Mn3Ag4In [I4/mmm, tetragonal]; GGA-PBEsol (remark: not the ground state); DOS within ~0.2 eV of EF 0.616 states/eV per atom; spin polarisation near the Fermi level -39.59 %; largest local spin magnetic moment μ_spin 3.754 μ_B
ZrPtS4 [P2/m, monoclinic], +2% biaxial strain in the (100) plane; GLLB-SC; theoretical VBM–CBM gap 1.11 eV
Sc2TiNbGe2 [P-4m2, tetragonal], +1.5% biaxial strain in the (001) plane; r²SCAN; volume per atom 19.2 Å3/atom
Zr3S4Te2 [P-3m1]; rev-vdW-DF2; DOS within ~0.2 eV of EF 0.273 states/eV per atom
HfSn2SiO8 [Pmm2]; r²SCAN; directionally averaged hole effective mass (harmonic mean) 1.989 m₀; total-energy difference E − E(ordered Immm) 20.17 meV per atom
HfPd4Al3 [R-3m]; LAK; reflectance R at λ = 589 nm 53.49 %; 589 nm refractive index 2.667; Im(ñ) at 589 nm 3.080; 193 nm refractive index 1.786; Im(ñ) at 193 nm 1.874
rocksalt niobium monocarbide [Fm-3m, cubic]; HISS; elastic tensor component C44 215.1 GPa; Poisson's ratio (Voigt–Reuss–Hill average) 0.212; speed of sound (longitudinal, polycrystalline) 9.244 km/s; S-wave velocity of the polycrystalline material 5.587 km/s; Debye temperature from elastic constants 828.2 K [observed: C44 = 150 GPa (rock salt, single crystal), Poisson's ratio = 0.22 (experiment of Brown et al. 1966), Debye temperature = 742 K (from elastic constants, per gram-atom basis, average or preferred value)]
Ag2C2N2TeSe [P3m1, trigonal]; GGA-PBEsol; effective mass of electrons 0.44 m₀
MoMn2Al5 [I4/mmm, tetragonal], -1.5% uniaxial strain along [100]; HSE (remark: doubtful); strain energy Es 1.641 meV per atom; σ_uniaxial (tensile > 0) -2.253 GPa
CoAu3 [Pm-3m]; HSE (remark: not the ground state; doubtful); spin polarisation near the Fermi level -18.33 %
In2AlGa5P6Bi2 [Pm]; PBEsol+D3(BJ) (remark: doubtful: it includes the strain energy of another functional's geometry); ΔHf -0.09 eV/atom
Ni3Co4 [I4/mmm, tetragonal]; MACE-MPA-0 (machine-learned potential); ΔHf 0.12 eV/atom
Ba2AlSbO6 [Fm-3m, cubic], on the lattice of Sr2AlSbO6; GGA-PBEsol; frequency of the lowest Γ-point optical mode (negative values denote imaginary frequencies) 151.6 1/cm; mean electronic dielectric constant ε∞ 4.397; n∞ (orientational average) 2.097; optical anisotropy Δn (ne − no) 0.000
Sc2GeO4 [R-3m, rhombohedral], at 4.5 GPa; GGA-PBEsol; effective mass of electrons 0.58 m₀
CrRu3Co2 [Amm2, orthorhombic]; r²SCAN; density 10.83 g/cm^3; average nearest-neighbour interatomic distance 2.519 Å; cell length a 4.110 Å; b 2.622 Å; c lattice constant 13.46 Å; ⟨dNN⟩ (Cr site, 12-fold coordination) 2.549 Å
Au6In2Ge [C2/m, monoclinic], on the lattice of Au6In2Ag; HSE; DOS within ~0.2 eV of EF 0.285 states/eV per atom
Hf3NiCo2 [P-3m1, trigonal]; PET-OMat-S (machine-learned potential); Voigt–Reuss–Hill shear modulus 24.65 GPa; E_Hill 70.10 GPa; elastic tensor component C11 206.1 GPa; elastic tensor component C12 121.7 GPa; elastic tensor component C13 135.2 GPa; elastic tensor component C33 161.3 GPa
Au5AgSb [P4/mmm], -4.5% biaxial strain in the (100) plane; PBEsol+SOC; DOS within ~0.2 eV of EF 0.376 states/eV per atom
YLu2TaO7 [Cmcm, orthorhombic], +1.5% biaxial strain in the (001) plane; TPSS; theoretical VBM–CBM gap 3.52 eV
BeMn3Te4 [P-4m2, tetragonal], on the lattice of BeZn3Te4; GGA-PBEsol; net magnetic moment μ 1.77 μB/atom
H8N2ClF [F-43m, cubic]; vdW-DF3-opt1; volume per atom 7.6 Å3/atom
HfSn4Se10 [P-3m1], +1% biaxial strain in the (0001) plane, other dimensions held; rev-vdW-DF2; effective mass of electrons 0.40 m₀
SnPt2S2Se4 [P3m1], +1.5% uniaxial strain along [0001]; rev-vdW-DF2; volume per atom 21.9 Å3/atom
Sm6O6TeS2 [P-31m, trigonal]; GGA-PBEsol; largest local spin magnetic moment μ_spin 5.077 μ_B